We ran hybrid DFT (HSE06) on Rh2CoAl4 (P4/mmm) and found that its elastic constant C33 is 296.6 GPa, its elastic constant C44 is 83.97 GPa, its Poisson's ratio (Hill average) is 0.295, its longitudinal speed of sound in a polycrystal is 6.658 km/s, its transverse speed of sound in a polycrystal is 3.592 km/s and its elastic Debye temperature is 496.0 K. When rhombohedral Pt2PdNi4 (R3m) (no spin) is calculated with BEEF-vdW (remark: doubtful: it includes the strain energy of another functional's geometry), the energy relative to the ferromagnetic start is 74.12 meV per Ni atom. We ran r2SCAN+D3(BJ) on monoclinic Zr4SnS10 (C2/m) and found that its calculated band gap is 1.04 eV. We ran PET-OMAD-S (machine-learned potential) on cubic Cs6TeSO8F2 (F-43m) and found that its volume is 24.5 Å³ per atom. We ran vdW-DF2 on hexagonal ZrTiGe (P-62m) and found that its calculated band gap is 0.00 eV. When Ag12CuIn3 (P4/mmm) (-1.2% uniaxial strain along [110]) is calculated with PET-OMAD-S (machine-learned potential), the volume is 17.1 Å³ per atom. We ran HSE06+D3(BJ) on perfluoronaphthalene (C10F8) (+2.4% uniaxial strain along [010], other dimensions held) and found that its calculated smallest direct gap is 4.093 eV, its energy relative to the unstrained cell is 0.247 meV/atom and its uniaxial stress, positive in tension is 0.286 GPa. We ran Stillinger-Weber (force field) on rhombohedral mercury selenide (R3m) and found that its shear modulus (Hill average) is 18.83 GPa, its Young's modulus (Hill average) is 50.36 GPa, its elastic constant C11 is 78.24 GPa, its elastic constant C12 is 40.15 GPa, its elastic constant C13 is 36.43 GPa and its elastic constant C33 is 81.96 GPa. Experimentally, HgSe (F-43m) has a shear modulus of 14.8 GPa (isotropic average of measured elastic constants).